First-principles data

We ran DFT-PBE on the Mn-Co compound MnCo (R3̄m, No. 166) (ε_[112̄0] = -1%, uniaxial) and found that its lattice constant c is 12.13 Å, its density is 9.034 g/cm³, its mean distance to the nearest neighbour is 2.428 Å, its shortest distance from Co to its first shell of neighbours is 2.428 Å, its longest distance from Co to its first shell of neighbours is 2.466 Å and its mean transverse strain is 0.256 %.
When BaPbSn₂O₆ (barium lead tin oxide) (P4/mmm, No. 123) (ε_[100] = -1%, uniaxial) is calculated with DFT-PBEsol, the lattice constant c is 8.223 Å, the density is 8.177 g/cm³, the mean distance to the nearest neighbour is 2.212 Å, the shortest distance from Sn to its first shell of neighbours is 2.033 Å, the longest distance from Sn to its first shell of neighbours is 2.078 Å and the mean transverse strain is 0.253 %.
When ordered Sn₀.₂₅Si₁.₂₅Ge₀.₅C (P3m1, No. 156) ((101̄0)-plane biaxial strain: +0.5%) is calculated with DFT-PBE, the lattice constant c is 17.45 Å, the density is 4.241 g/cm³, the mean distance to the nearest neighbour is 1.997 Å, the shortest distance from C to its first shell of neighbours is 1.874 Å, the longest distance from C to its first shell of neighbours is 2.060 Å and the strain normal to the (10-10) plane is -0.267 %.
When GeSi5N8 (I-4) (-1.5% uniaxial strain along [110]) is calculated with DFT (LDA), the lattice constant c is 6.575 Å, the density is 3.990 g/cm³, the mean distance to the nearest neighbour is 1.736 Å, the shortest distance from Ge to its first shell of neighbours is 1.818 Å, the longest distance from Ge to its first shell of neighbours is 1.822 Å and the mean transverse strain is 0.403 %.
When Zr2Ag (I4/mmm) (-1% uniaxial strain along [100]) is calculated with DFT-PBE, the lattice constant c is 12.21 Å, the density is 7.500 g/cm³, the mean distance to the nearest neighbour is 3.043 Å, the shortest distance from Ag to its first shell of neighbours is 3.043 Å, the longest distance from Ag to its first shell of neighbours is 3.258 Å and the mean transverse strain is 0.352 %. As measured, unstrained Zr2Ag (MoSi2 type, I4/mmm) has a = 3.246, c = 12.004 Å.
We ran DFT-PBEsol on NiO (nickel oxide) (R3̄m, No. 166) ((112̄0)-plane biaxial strain: -1.2%) and found that its lattice constant c is 7.005 Å, its density is 7.172 g/cm³, its mean distance to the nearest neighbour is 2.035 Å, its shortest distance from Ni to its first shell of neighbours is 2.035 Å, its longest distance from Ni to its first shell of neighbours is 2.062 Å and its strain normal to the (11-20) plane is 1.321 %. As measured, unstrained NiO (R-3m) has a = 2.95, c = 7.212 Å (2 K, neutron powder diffraction). As measured, unstrained NiO (trigonal, R-3m) has a density of 6.79 g/cm³ (296 K, X-ray density).
When ZnHgI4 (P-4m2) (-2.4% uniaxial strain along [100]) is calculated with PBE+D3(BJ), the lattice constant c is 12.71 Å, the density is 5.735 g/cm³, the mean distance to the nearest neighbour is 2.728 Å, the shortest distance from I to its first shell of neighbours is 2.633 Å, the longest distance from I to its first shell of neighbours is 2.819 Å and the mean transverse strain is 0.663 %.
We ran DFT (r2SCAN) on ordered Hf₀.₅Zr₀.₅N (P4/mmm, No. 123) (ε_[100] = +2%, uniaxial) and found that its lattice constant c is 4.542 Å, its density is 10.41 g/cm³, its mean distance to the nearest neighbour is 2.271 Å, its shortest distance from Hf to its first shell of neighbours is 2.271 Å, its longest distance from Hf to its first shell of neighbours is 2.287 Å and its mean transverse strain is -0.555 %.
We ran rev-vdW-DF2 on hexagonal BN (ε_[112̄0] = -0.8%, uniaxial) and found that its lattice constant c is 6.545 Å, its density is 2.323 g/cm³, its mean distance to the nearest neighbour is 1.443 Å, its shortest distance from N to its first shell of neighbours is 1.443 Å, its longest distance from N to its first shell of neighbours is 1.449 Å and its mean transverse strain is 0.068 %. In experiments on unstrained BN (hexagonal (layered), P63/mmc), a = 2.504, c = 6.661 Å. In experiments on unstrained BN (layered, graphite-like, P63/mmc), the density is 2.25 g/cm³.
When PbSeSnTe (P4/mmm, No. 123) (ε_[100] = -1.5%, uniaxial) is calculated with DFT-PBE, the lattice constant c is 6.317 Å, the density is 7.045 g/cm³, the mean distance to the nearest neighbour is 3.152 Å, the shortest distance from Pb to its first shell of neighbours is 3.152 Å, the longest distance from Pb to its first shell of neighbours is 3.158 Å and the mean transverse strain is 0.462 %.
When Li₂MnFeO₄ (lithium manganese iron oxide) (P2, No. 3) is calculated with DFT-PBE (remark: doubtful), the lattice constant c is 4.293 Å and the longest distance from O to its first shell of neighbours is 2.274 Å.
We ran DFT-PBEsol on SrCa₂F₆ (strontium calcium fluoride) (I4/mmm, No. 139) (ε_[100] = -1.5%, uniaxial) and found that its lattice constant c is 16.74 Å, its density is 3.687 g/cm³, its mean distance to the nearest neighbour is 2.369 Å, its shortest distance from Ca to its first shell of neighbours is 2.349 Å, its longest distance from Ca to its first shell of neighbours is 2.383 Å and its mean transverse strain is 0.479 %.
When tetragonal CrB (I41/amd) (-1% uniaxial strain along [100]) is calculated with DFT-PBEsol, the lattice constant c is 15.56 Å, the density is 6.450 g/cm³, the mean distance to the nearest neighbour is 1.948 Å, the shortest distance from B to its first shell of neighbours is 1.760 Å and the longest distance from B to its first shell of neighbours is 1.772 Å. Experimentally, unstrained CrB (MoB type (low-temperature modification), I41/amd) has a = 2.94, c = 15.72 Å. Experimentally, unstrained CrB (tetragonal, I41/amd) has a density of 6200 kg/m³, or 6.2 g/cm³.
We ran DFT-PBE on trirutile-type F₆Li₂Ti (ε_[100] = -0.5%, uniaxial) and found that its lattice constant c is 9.065 Å, its density is 2.900 g/cm³, its mean distance to the nearest neighbour is 1.925 Å, its shortest distance from Li to its first shell of neighbours is 2.047 Å, its longest distance from Li to its first shell of neighbours is 2.120 Å and its mean transverse strain is 0.147 %. As measured, unstrained F6Li2Ti (P42/mnm) has a = 4.63, c = 8.935 Å (diffraction).
We ran DFT-PBEsol on ordered Bi₂PTe₂.₅Se₀.₅ (P3m1, No. 156) ((101̄0)-plane biaxial strain: +1%) and found that its lattice constant c is 23.14 Å, its density is 7.622 g/cm³, its mean distance to the nearest neighbour is 2.920 Å, its shortest distance from P to its first shell of neighbours is 2.761 Å, its longest distance from P to its first shell of neighbours is 2.893 Å and its strain normal to the (10-10) plane is -0.804 %.
When PbPt₂S₂Te (P4̄m2, No. 115) ((100)-plane biaxial strain: +1.6%) is calculated with DFT-PBE, the lattice constant c is 23.36 Å, the density is 8.487 g/cm³, the mean distance to the nearest neighbour is 2.487 Å, the shortest distance from Te to its first shell of neighbours is 2.575 Å, the longest distance from Te to its first shell of neighbours is 2.579 Å and the strain normal to the (100) plane is -0.717 %.
When CuSnO₂ (copper tin oxide) (P4mm, No. 99) (ε_[100] = -2%, uniaxial) is calculated with PBE+D3(BJ), the lattice constant c is 4.084 Å, the density is 5.920 g/cm³, the mean distance to the nearest neighbour is 2.020 Å, the shortest distance from O to its first shell of neighbours is 1.929 Å, the longest distance from O to its first shell of neighbours is 1.974 Å and the mean transverse strain is 0.920 %.
When ScCl₃ (scandium chloride) (R3̄, No. 148) is calculated with PBE+D3(BJ) (remark: doubtful), the lattice constant c is 17.71 Å. As measured, it has a = 6.38, c = 17.78 Å (α-TiCl3 type, X-ray diffraction).
When C₂GeTi₄Zn (P6̄m2, No. 187) ((101̄0)-plane biaxial strain: +1%) is calculated with DFT-PBE, the lattice constant c is 13.49 Å, the density is 5.289 g/cm³, the mean distance to the nearest neighbour is 2.292 Å, the shortest distance from C to its first shell of neighbours is 2.104 Å, the longest distance from C to its first shell of neighbours is 2.131 Å and the strain normal to the (10-10) plane is -0.477 %.
We ran DFT-PBE on alpha-O₃W (P4/ncc, No. 130) ((100)-plane biaxial strain: -3%) and found that its lattice constant c is 7.730 Å, its density is 7.154 g/cm³, its mean distance to the nearest neighbour is 1.843 Å, its shortest distance from O to its first shell of neighbours is 1.781 Å, its longest distance from O to its first shell of neighbours is 1.918 Å and its strain normal to the (100) plane is 0.661 %. In the lab, unstrained O3W (P21/c) shows a density of 7.16 g/cm³ (crystalline, approximate). In the lab, unstrained O3W (P4/ncc) shows a = 5.288, c = 7.863 Å (diffraction).
When ZrNbN₂ (zirconium niobium nitride) (P6̄m2, No. 187) (ε_[112̄0] = +3%, uniaxial) is calculated with DFT-PBE, the lattice constant c is 5.543 Å, the density is 7.625 g/cm³, the mean distance to the nearest neighbour is 2.222 Å, the shortest distance from Zr to its first shell of neighbours is 2.279 Å, the longest distance from Zr to its first shell of neighbours is 2.311 Å and the mean transverse strain is -0.684 %.
When ordered Cd₀.₅Zn₀.₅SiO₃ (R3, No. 146) (ε_[11̄00] = +3%, uniaxial) is calculated with DFT-PBEsol, the lattice constant c is 14.43 Å, the density is 5.528 g/cm³, the mean distance to the nearest neighbour is 1.843 Å, the shortest distance from Cd to its first shell of neighbours is 2.155 Å, the longest distance from Cd to its first shell of neighbours is 2.496 Å and the mean transverse strain is -0.858 %.
We ran DFT-PBEsol on kesterite Cu₂Se₄SnZn (ε_[110] = +2%, uniaxial) and found that its lattice constant c is 11.18 Å, its density is 5.691 g/cm³, its mean distance to the nearest neighbour is 2.426 Å, its shortest distance from Sn to its first shell of neighbours is 2.591 Å, its longest distance from Sn to its first shell of neighbours is 2.602 Å and its mean transverse strain is -0.640 %. As measured, unstrained Cu2Se4SnZn (I-4) has a = 5.702, c = 11.352 Å (powder) and a density of 5.67 g/cm³.
When gray Se is calculated with r2SCAN+D3(BJ), the lattice constant c is 5.021 Å, the density is 4.856 g/cm³, the mean distance to the nearest neighbour is 2.383 Å, the shortest distance from Se to its first shell of neighbours is 2.383 Å and the longest distance from Se to its first shell of neighbours is 2.383 Å. In experiments on it, a = 4.364, c = 4.959 Å (metallic, hexagonal A8, 298 K) and the density is 4.82 g/cm³ (298 K).